{"compound": "GeS", "space_group": "Cmcm", "measured": "GeS (Pnma): volume 20.48 Å³/atom (diffraction)", "method": "rVV10", "V/N [Å³ per atom]": 25}
{"compound": "YCo2NiB (yttrium cobalt nickel boride)", "space_group": "P4/mmm", "method": "PET-OMat-S (machine-learned potential)", "V/N [Å³ per atom]": 12}
{"compound": "CoNi3Ga4Ge4", "space_group": "I-42m", "method": "r²SCAN", "V/N [Å³ per atom]": 14}
{"compound": "Mg2Cd4ZnTe7 (magnesium cadmium zinc telluride)", "space_group": "R3m", "method": "r²SCAN", "V/N [Å³ per atom]": 34}
{"compound": "CeFeGe3 (cerium iron germanide)", "space_group": "I4mm", "system": "-2% uniaxial deformation along [001]", "method": "LDA", "V/N [Å³ per atom]": 17}
{"compound": "Au2CrO2 (gold chromium oxide)", "space_group": "P-3m1", "system": "(0001) biaxial strain, ε = -1%", "method": "GGA-PBEsol", "V/N [Å³ per atom]": 13}
{"compound": "Zr2TiCu intermetallic", "space_group": "P4/mmm", "method": "MS1", "V/N [Å³ per atom]": 19}
{"compound": "Ca2Zn2GeSn", "space_group": "P-6m2", "method": "PET-OMat-S (machine-learned potential)", "V/N [Å³ per atom]": 23}
{"compound": "Ir4P4Te3S", "space_group": "R3", "system": "+3% biaxial strain in the (0001) plane", "method": "MACE-MPA-0 (machine-learned potential)", "V/N [Å³ per atom]": 19}
{"compound": "In2AlPSb2", "space_group": "Cm", "system": "at 2 GPa", "method": "HSE06", "V/N [Å³ per atom]": 29}
{"compound": "BaLaAu2Zn2", "space_group": "P-3m1", "method": "r²SCAN+SOC", "V/N [Å³ per atom]": 25}
{"compound": "HfNbMo6", "space_group": "P4/mmm", "method": "GGA-PBEsol", "V/N [Å³ per atom]": 16}
{"compound": "ZrAgAl", "space_group": "P-6m2", "system": "+1.5% uniaxial strain along [0001]", "method": "BLYP", "V/N [Å³ per atom]": 20}
{"compound": "Cu2TlAlTe4 (copper thallium aluminum telluride)", "space_group": "I-42m", "method": "r²SCAN", "V/N [Å³ per atom]": 29}
{"compound": "2H-tungsten disulfide", "measured": "volume 17.68 Å³/atom (diffraction)", "method": "GFN1-xTB (tight binding)", "remark": "doubtful: it relaxed to a cell whose proportions differ from the given one's by over 8%", "V/N [Å³ per atom]": 17}
{"compound": "Mg2Hg2RhNi intermetallic", "space_group": "C2", "method": "PET-OMat-S (machine-learned potential)", "V/N [Å³ per atom]": 20}
{"compound": "SrBa3S4 (strontium barium sulfide)", "space_group": "P4/mmm", "method": "GGA-PBEsol", "V/N [Å³ per atom]": 31}
{"compound": "Cs2TlVSe4", "space_group": "I-42m", "method": "mBEEF", "V/N [Å³ per atom]": 38}
{"compound": "PNSe", "space_group": "P32", "method": "LDA", "V/N [Å³ per atom]": 18}
{"compound": "Cs2PdCl4 (cesium tetrachloropalladate(II))", "space_group": "P4/mmm", "measured": "volume 36.76 Å³/atom (diffraction)", "method": "AM05", "V/N [Å³ per atom]": 36}
{"compound": "Ca2PF", "space_group": "Pmmn", "method": "GGA-PBEsol", "V/N [Å³ per atom]": 21}
{"compound": "As2GaN3", "space_group": "P3m1", "method": "PET-OMAD-S (machine-learned potential)", "V/N [Å³ per atom]": 16}
{"compound": "Sc3Co6CdIn2 intermetallic", "space_group": "C2/m", "method": "r²SCAN", "V/N [Å³ per atom]": 15}
{"compound": "RbCdIrCl6 (rubidium cadmium iridium chloride)", "space_group": "P312", "method": "HSE06", "V/N [Å³ per atom]": 30}